Formula	Space group	System	experiment	Theory	Remark	Result
LuS2	C2/m	-	-	r2SCAN	without LO-TO splitting	maximum zone-center phonon frequency (no LO-TO splitting) 525 cm^-1
fluorite-type BaBr2	Fm-3m	-	BaBr2 (Pnma): volume 33.90 Å³/atom (diffraction)	HSE06	-	volume 38.4 A^3/atom
GeSi7	Cm	-1.6% biaxial strain in the (001) plane	-	LC-ωPBE	without LO-TO splitting	maximum zone-center phonon frequency (no LO-TO splitting) 576 cm^-1
Ni3Cu intermetallic	R-3m	-	-	r2SCAN	-	density of electronic states g(E) within roughly 0.4 eV on either side of the Fermi level 1.012 states/eV per atom; spin polarization near the Fermi level -70.02 %; largest local magnetic moment (spin contribution) 0.801 μB
Sn2GeSiO8	Imm2	-	-	mBEEF	-	harmonic mean of the directional hole effective masses 1.446 mₑ
Na2LiAsSe4	I-4	-	-	PET-OMat-S (machine-learned potential)	without LO-TO splitting	maximum zone-center phonon frequency (no LO-TO splitting) 363 cm^-1
TaRuAs	F-43m	+1.5% biaxial strain in the (111) plane	-	PET-OMat-S (machine-learned potential)	-	volume 18.0 A^3/atom
Ti2CSb	P63/mmc	-	-	HSE06	-	K0 153 GPa
strontium palladium telluride (SrPdTe)	F-43m	using the CaPdTe cell parameters	-	PBEsol	-	softest optical mode frequency at q = 0 (negative if unstable) 121.4 cm^-1
barium indium telluride (BaIn2Te4)	Cccm	-	-	HSE06	-	calculated electronic band gap 1.75 eV
N	C2221	at p = 1 GPa	N2 (Pa-3): optical gap 8.5 eV (film, 6 K, VUV absorption)	DD-RSH-CAM	-	calculated direct gap Eg,dir 14.95 eV
InGaAl2N4	R3m	-3.6% biaxial strain in the (0001) plane, other dimensions held	-	r2SCAN	-	mean nearest-neighbour distance 1.890 Å; shortest Ga–neighbor distance in the first coordination shell 1.886 Å; longest Ga–X distance (X = first-shell neighbor) 1.919 Å
delafossite AgAlO2	R-3m	+3% shear, axes [0001] and [11-20]	unstrained AgAlO2 (3-layer polytype, R-3m): band gap 3.2 eV (powder, diffuse reflectance)	HSE06	-	calculated electronic band gap 2.79 eV
Ca3BPO3	P63/mmc	-	-	r2SCAN	-	εs 13.3
tantalum vanadium silicide (Ta2VSi6)	C222	-	-	LAK	-	calculated electronic band gap 0.00 eV
LaRh3Al2 intermetallic	P6/mmm	-	-	GAM	-	volume 17.8 A^3/atom
potassium gallium oxide (KGaO2)	P63/mmc	-	-	HSE06	-	calculated direct gap Eg,dir 5.193 eV
calcium aluminum gallium silicide (CaAl2GaSi)	I4mm	-	-	PBEsol	without LO-TO splitting	maximum zone-center phonon frequency (no LO-TO splitting) 347 cm^-1
InGa2BAs4	R3m	(0001) biaxial strain, ε = -0.8%	-	HSE06	-	volume 21.6 A^3/atom
ZrSn3SSe7	P3m1	-	-	PET-OMat-S+D3(BJ) (machine-learned potential)	-	softest optical mode frequency at q = 0 (negative if unstable) 16.99 cm^-1
Nb2IrCo3 intermetallic	R-3m	-	-	PBEsol+SOC	-	density of electronic states g(E) within roughly 0.2 eV on either side of the Fermi level 1.553 states/eV per atom
Fe4AlGaB4	C2/m	-	-	HSE06	-	enthalpy of formation -0.07 eV per atom
fluorite CaF2	-	+1.12% shear, axes [001] and [110]	unstrained CaF2 (fluorite, Fm-3m): highest zone-centre phonon 323 cm⁻¹ (single crystal, 300 K, Raman spectroscopy)	r2SCAN	without LO-TO splitting	maximum zone-center phonon frequency (no LO-TO splitting) 329 cm^-1
NiCu intermetallic	C2/m	-	-	HSE06	-	volume 11.1 A^3/atom